DFT (LDA) predicts that In2GaSb3 (space group Imm2) (remark: doubtful: it includes the strain energy of another functional's geometry) has a formation energy of -0.11 eV/atom. MACE-MPA-0 (machine-learned potential) predicts that trigonal As2 K2 S6 Sn1 (space group P-3, trigonal) has a formation energy of -0.61 eV/atom. DFT-PBEsol gives rhombohedral Al1 Au1 O2 (space group R-3m, rhombohedral) a formation energy of -1.98 eV/atom. DFT-r2SCAN gives tetragonal Ba3 Ca2 Mo2 O12 Sr1 (space group P-4m2, tetragonal) a formation energy of -2.97 eV/atom. DFT-PBE predicts that tetragonal As1 Li1 Mn1 O4 (space group I-4, tetragonal) has a formation energy of -1.57 eV/atom. DFT-PBEsol gives Al4CO4 (space group Cmc21) a formation energy of -2.33 eV/atom. Measurements on Al4CO4 (Cmc21) find a formation enthalpy of -2303 kJ/mol, or -2.652 eV/atom (powder, 298.15 K, vapour pressure measurements). PET-MAD-S 1.6 (machine-learned potential) gives spinel Zr3N4 a formation energy of -1.85 eV/atom. PET-OMat-S (machine-learned potential) predicts that CoNi4 (space group C2/m) has a formation energy of 0.00 eV/atom. PBE+D3(BJ) predicts that hexagonal S8 Ta1 W3 (space group P-6m2, hexagonal) has a formation energy of -1.01 eV/atom. BLYP predicts that rhombohedral O1 Rb2 (space group R-3m, rhombohedral) (remark: doubtful: it includes the strain energy of another functional's geometry) has a formation energy of -1.01 eV/atom. In experiments on O1 Rb2 (antifluorite, Fm-3m), the formation enthalpy is -330 kJ/mol, or -1.14 eV/atom (298 K). PET-OMat-S+D3(BJ) (machine-learned potential) predicts that rhombohedral Cd3 Hg1 S1 Se3 (space group R3m, rhombohedral) has a formation energy of -0.47 eV/atom. DFT-PBEsol gives monoclinic Co1 Nb1 O4 (space group C2/m, monoclinic) a formation energy of -2.03 eV/atom. PBE+D3(BJ) gives monoclinic Hf1 Pt2 S4 Se1 Te1 (space group Cm, monoclinic) a formation energy of -0.70 eV/atom. PET-OMat-S (machine-learned potential) predicts that In3Al3P2Sb4 (space group Cm) has a formation energy of -0.14 eV/atom. r²SCAN+rVV10 gives a freestanding sheet of monoclinic In4 S2 Se1 Te1 (space group Cm, monoclinic) (1 layer thick) (remark: doubtful: it includes the strain energy of another functional's geometry) a formation energy of -0.57 eV/atom. DFT-r2SCAN gives tetragonal Ca1 O6 Pb1 Zr2 (space group I-42m, tetragonal) a formation energy of -3.16 eV/atom. DFT-PBEsol gives orthorhombic Al1 N3 Sc2 (space group Immm, orthorhombic) (remark: doubtful: it includes the strain energy of another functional's geometry) a formation energy of -1.76 eV/atom. DFT-PBEsol predicts that monoclinic N2 Ta1 W1 (space group Cm, monoclinic) has a formation energy of -0.52 eV/atom. SCAN gives tetragonal Al6 Hf1 Zr1 (space group I4mm, tetragonal) (remark: doubtful: it includes the strain energy of another functional's geometry) a formation energy of -0.47 eV/atom. DFT (LDA) predicts that HfZrCl8 (space group P2) has a formation energy of -2.18 eV/atom. SevenNet-0 (machine-learned potential) predicts that zinc-blende CdSe has a formation energy of -0.63 eV/atom. Measurements on CdSe (wurtzite, P63mc) find a formation enthalpy of -34.6 kcal/mol, or -0.75 eV/atom (298 K). DFT-PBE gives orthorhombic Ge1 O8 Si1 Sn2 (space group Pmmm, orthorhombic) a formation energy of -1.77 eV/atom. PET-OMat-S (machine-learned potential) gives trigonal K2 Pt1 Si2 (space group P-3m1, trigonal) a formation energy of -0.04 eV/atom. rev-vdW-DF2 gives cubic In4 N1 Sb3 (space group P-43m, cubic) a formation energy of 0.12 eV/atom.